Calculated properties

| compound | symmetry | system | method | calculated band gap [eV] | experimental value |
|---|---|---|---|---|---|
| HfNb2MoO6 | #146 | - | HSE06 | 0.00 | - |
| Rb2NaAs | P63/mmc | - | r2SCAN | 0.50 | - |
| Cs2Tl3I5 | #12 | - | HSE06 | 3.55 | - |
| Cs4OBr2 | #139 | - | vdW-DF3-opt1 | 0.59 | - |
| CaSc4Pd5 | - | (110) slab, thickness ≈ 9 Å, indices referred to the ordered cell, Sr substituted for the outermost Ca | HSE12s | 0.00 | - |
| Ag3Sn4 | C2/m | - | HSE06 | 0.00 | - |
| BaPb4TeS4 | #44 | - | HSE06 | 1.11 | - |
| Sc3HfPd4 | #166 | (11-20) facet, 11.6 Å thick layer | r2SCAN+SOC | 0.00 | - |
| Ag2HgI4 (silver mercuric iodide) | #121 | - | HSE06 | 2.36 | Ag2HgI4 (I-4): band gap 2.45 eV (nanostructure, diffuse reflectance) |
| PbSnSSe | #8 | - | HSE06 | 0.46 | - |
| CaY2O4 | Fd-3m | - | SCAN0 | 6.80 | - |
| Al2Se3 | Imm2 | (110) surface, 14.5 Å film | GW (G₀W₀@r2SCAN) | 3.90 | bulk Al2Se3 (wurtzite, P63mc): band gap 3.1 eV (298 K) |
| CsBH4 (cesium tetrahydridoborate) | #216 | (001) facet, 14.4 Å thick layer | HLE16 | 6.65 | - |
| La6NiSn2 | #225 | (111) facet, 17.6 Å thick layer | HSE06 | 0.00 | - |
| Co2Pd3Si10 | #71 | - | r2SCAN | 0.00 | - |
| MgSc2Ge2 | P4/mbm | (100) surface, 13.9 Å film | HSE06 | 0.00 | - |
| ZrMnPt2 | - | (100) slab, thickness of about 8 Å, with substitution of the outermost Mn by Co | HSE06 | 0.00 | - |
| BaCu2Si | #59 | - | HSEsol+SOC | 0.00 | - |
| W2SnTeS3Se2 | - | two-dimensional crystal | HSEsol | 0.00 | - |
| Ru3Co2Ni | #156 | (11-20) facet, 7.9 Å thick layer | LDA | 0.00 | - |
| ZnSnAsSb | Cc | - | SG4 | 0.00 | - |
| Cu4Al | - | (110) slab, slab thickness ca. 12 Å, Miller indices {210} referred to the underlying cubic lattice | HISS | 0.00 | - |
| Au5Cu | - | (010) slab, film thickness ca. 8 Å, Miller–Bravais indices {11-20} in the hexagonal parent, Ag substitution at the outermost Au positions | HISS | 0.00 | - |
| Cd2HgSe2Te | P3m1 | - | OFR2 | 0.00 | - |
| Zn4S3Te | #160 | (11-20) facet, 7.8 Å thick layer | HSE12s+SOC | 2.75 | - |
| Nb3Ge2 | P4/mbm | - | PBEsol | 0.00 | - |
| NbRhPtCu | I-4m2 | (100) surface, 3.9 Å film | HSE06 | 0.00 | - |
| TiCuSb | #139 | - | r2SCAN | 0.00 | - |
| Sr2Nb2O7 | C2/m | - | HSE03 | 5.41 | Sr2Nb2O7 (layered perovskite, Cmc21): band gap 3.9 eV |
| Ir5Pt | #123 | (110) facet, 7.7 Å thick layer | HSE06 | 0.00 | - |
| MgCdZn4S6 | #8 | - | r2SCAN | 2.69 | - |
| Al4Sb3P | #215 | - | GW (G₀W₀@r2SCAN) | 1.70 | - |